First-principles data

r2SCAN run on (1 0 0)-oriented ordered Sc0.6In0.4N surface (space group C2/m), 18.4 Å film (remark: doubtful: the gap is so narrow that the bands may be crossed or inverted) finished: calculated minimum direct band gap = 0.019 eV
HSE06 run on (10-10)-oriented ordered Ge0.75Si0.25 surface (space group P63mc), 10.3 Å film, hydrogen-capped finished: calculated minimum direct band gap = 1.537 eV
PBE run on MgV2O6 (space group C2/m), (010) surface, 3.5 Å film finished: calculated minimum direct band gap = 2.476 eV
RPBE run on (0 1 0)-oriented Hg2ZnSTe2 surface (space group Imm2), 8.8 Å film finished: calculated minimum direct band gap = 0.589 eV
HSE06 run on r-BN (space group R3m), sheet, 3 layers finished: calculated minimum direct band gap = 5.815 eV [experiment: BN (hexagonal (layered), P63/mmc): smallest direct gap 6.42 eV (film, 300 K, photocurrent excitation spectroscopy)]
HSE06@PBE run on ilmenite-type LiNbO3 (space group R-3), (10-11) surface, 8.7 Å film finished: calculated minimum direct band gap = 5.602 eV [experiment: bulk LiNbO3 (R3c): smallest direct gap 4.12 eV (optical absorption)]
HSE06+D3(BJ) run on (10-11)-oriented ilmenite NaNbO3 surface, 8.9 Å film finished: calculated minimum direct band gap = 5.467 eV [experiment: bulk NaNbO3 (Pbcm): smallest direct gap 4.45 eV (295 K, spectroscopic ellipsometry)]
HSE03 run on ordered W0.75Mo0.25S1.5Se0.5 (space group Cm), atomically thin sheet, 1 layer finished: calculated minimum direct band gap = 2.136 eV
PBE0@PBE run on (11-20)-oriented ordered Cd0.5Zn0.5S0.5Se0.5 surface (space group P3m1), 8.1 Å film finished: calculated minimum direct band gap = 3.693 eV [experiment: Cd0.5Zn0.5S0.5Se0.5 (wurtzite, P63mc): band gap 2.45 eV (film, 300 K, optical transmission)]
HSE06@PBE run on (0 0 1)-oriented ZnSn2O5 surface (space group Cmcm), 10.4 Å film finished: calculated minimum direct band gap = 2.317 eV
HSEsol run on ordered WS1.5Se0.5 (space group Pmc21) finished: calculated minimum direct band gap = 1.857 eV
HSE06@PBE run on BiSbTe3 (space group P2/m), sheet, 2 layers finished: calculated minimum direct band gap = 0.731 eV